Simulation summary

## HfZr3N4 [C2/m], +1.6% uniaxial strain along [010]
SevenNet-0 (machine-learned potential) results
energy difference ΔE with respect to the unstrained lattice: 2.227 meV per atom
uniaxial tensile stress (negative in compression): 3.678 GPa

## B4 magnesium oxide
HSE03 results
calculated minimum direct band gap: 4.825 eV
experiment: MgO (rock salt, Fm-3m): band gap = 7.83 eV

## antiperovskite Mn3PdN [Pm-3m], spins ferromagnetic
GGA-PBE results
magnetic moment: 1.87 μB per atom

## YAgO<sub>2</sub> [P-6m2], started as P-6m2
WC results
remark: doubtful
mean density of states in a window of roughly ±0.2 eV centred on E<sub>F</sub>: 0.119 states/eV per atom